Computed values

- tetragonal PtS: r²SCAN volume 18.7 Å³ per atom [measured: volume = 18.36 Å³/atom (diffraction)]
- La2AsS (P4/mmm): r2SCAN+D3(BJ) volume 27.3 Å³ per atom